Zr2Ni (I4/mcm): theory against experiment

### Formation energy
| source | value | notes |
|---|---|---|
| measured | -93.5 kJ/mol, or -0.323 eV per atom | formation enthalpy, by direct synthesis calorimetry |
| measured | -93.61 kJ/mol, or -0.3234 eV/atom | formation enthalpy, 298 K, direct synthesis calorimetry |
| SevenNet-l3i5 (machine-learned potential) | -0.332 eV/atom | calculated |
| MACE-MPA-0 (machine-learned potential) | -0.327 eV/atom | calculated |
| DFT (PBE) | -0.336 eV/atom | calculated |
| r2SCAN meta-GGA | -0.315 eV/atom | calculated |
| DFT-LDA | -0.358 eV/atom | calculated |
| DFT (PBEsol) | -0.35 eV/atom | calculated |
| PET-OMat-S (machine-learned potential) | -0.327 eV/atom | calculated |

### Bulk modulus
| source | value | notes |
|---|---|---|
| measured | 119 GPa | CuAl2 (C16) type, extrapolated to 0 K |
| DFT (PBEsol) | 130 GPa | calculated |